{"formula": "Pb4SSe2Te", "sg": "R3m, No. 160", "case": "+1.5% equibiaxial strain in (11-20)", "xc": "r2SCAN+SOC", "theoretical E_gap [eV]": 0.2}
{"formula": "KTlO2", "sg": "P63/mmc, No. 194", "case": "lattice parameters set to KInO2 values", "xc": "LDA", "theoretical E_gap [eV]": 1.3}
{"formula": "2H-Si", "case": "-0.75% equibiaxial strain in (0001)", "expt.": "unstrained Si (4-layer polytype, P63/mmc): band gap 1.2 eV (optical transmission)", "xc": "TPSS", "theoretical E_gap [eV]": 0.5}
{"formula": "Sr2ZnGa3", "sg": "Cm", "xc": "LDA", "theoretical E_gap [eV]": 0.0}
{"formula": "SbAsTe3", "sg": "C2/m, No. 12", "xc": "r2SCAN+rVV10", "theoretical E_gap [eV]": 0.2}
{"formula": "SbSO", "sg": "I4/mmm, No. 139", "xc": "HISS", "remark": "doubtful", "theoretical E_gap [eV]": 0.6}
{"formula": "RbReCl6", "sg": "R-3", "case": "on the lattice of CsReCl6", "xc": "rev-vdW-DF2", "theoretical E_gap [eV]": 0.0}
{"formula": "Hf4ZnGaN2", "sg": "P-6m2, No. 187", "xc": "SOGGA11", "theoretical E_gap [eV]": 0.0}
{"formula": "Ir2CdAl", "sg": "P4/mmm, No. 123", "case": "lattice parameters set to Ir2ZnAl values", "xc": "HSE06", "theoretical E_gap [eV]": 0.0}
{"formula": "SnGe4Se4Te", "sg": "R3m, No. 160", "xc": "HISS", "theoretical E_gap [eV]": 0.5}
{"formula": "Lu2C3N6", "sg": "C2/m, No. 12", "case": "lattice parameters set to Y2C3N6 values", "xc": "B3PW91", "theoretical E_gap [eV]": 4.0}
{"formula": "KLi3AgNBr2", "sg": "R3m", "xc": "PBEsol", "theoretical E_gap [eV]": 0.0}
{"formula": "Cu3Te2", "sg": "R32", "xc": "LDA (VWN)", "theoretical E_gap [eV]": 0.0}
{"formula": "Pb4S3Se", "sg": "P4/mmm, No. 123", "xc": "HSE06", "theoretical E_gap [eV]": 0.8}
{"formula": "PtNiSi", "sg": "P3m1", "case": "+3.6% uniaxial strain along [1-100], other dimensions held", "expt.": "unstrained PtNiSi (P-62m): band gap 0 eV (metallic, no gap)", "xc": "r2SCAN+SOC", "theoretical E_gap [eV]": 0.0}
{"formula": "TaMnIrRh", "sg": "Pmmm, No. 47", "xc": "r2SCAN", "remark": "doubtful: it relaxed to a cell whose proportions differ from the given one's by over 8%", "theoretical E_gap [eV]": 0.0}
{"formula": "SbNS2Cl6", "sg": "Immm, No. 71", "case": "at 1.5 GPa", "xc": "HSE06+D3", "theoretical E_gap [eV]": 2.7}
{"formula": "SrCo2Ge2", "sg": "Fmmm", "xc": "PBEsol", "theoretical E_gap [eV]": 0.0}
{"formula": "Ga2Se2S3", "sg": "C2/m, No. 12", "xc": "r2SCAN+D4", "theoretical E_gap [eV]": 1.4}
{"formula": "K2ThSnS4", "sg": "P2/m, No. 10", "case": "lattice parameters set to Rb2ThSnS4 values", "xc": "HSE06", "theoretical E_gap [eV]": 2.2}
{"formula": "B4P3Sb", "sg": "Amm2, No. 38", "xc": "HSE06", "theoretical E_gap [eV]": 1.1}
{"formula": "TlHI2", "sg": "C2/c, No. 15", "xc": "DD-r2SCANH", "theoretical E_gap [eV]": 4.7}
{"formula": "chalcopyrite CuTlSe2", "xc": "MS0", "theoretical E_gap [eV]": 0.0}
{"formula": "CuAlI4", "sg": "I-4", "xc": "PBEsol", "theoretical E_gap [eV]": 2.5}
{"formula": "Mg2BeS3", "sg": "Cc, No. 9", "case": "under +3% shear between [010] and [001]", "xc": "HSE06", "theoretical E_gap [eV]": 4.4}
{"formula": "BaGa2H2", "sg": "P-3m1, No. 164", "xc": "LDA (VWN)", "theoretical E_gap [eV]": 0.0}
{"formula": "WPtCu", "sg": "P4/nmm", "case": "+2% biaxial strain in the (110) plane", "xc": "HISS+SOC", "theoretical E_gap [eV]": 0.0}
{"formula": "ZnGeO3", "sg": "R-3", "case": "on the lattice of ZnHfO3", "xc": "GW (G₀W₀@r2SCAN)", "theoretical E_gap [eV]": 2.6}
{"formula": "GaAlSb2", "sg": "R3m, No. 160", "case": "at 1 GPa", "xc": "HSE12s", "theoretical E_gap [eV]": 1.1}
{"formula": "Sr2BeAs2", "sg": "Cmc21, No. 36", "case": "lattice parameters set to Sr2BeP2 values", "xc": "r2SCAN", "theoretical E_gap [eV]": 0.0}
{"formula": "MgTlBiCl6", "sg": "P312", "xc": "rMS-RPBEl", "theoretical E_gap [eV]": 4.0}
{"formula": "Pt8Cu2ZnHg", "sg": "I4/mmm, No. 139", "xc": "HSE06", "theoretical E_gap [eV]": 0.0}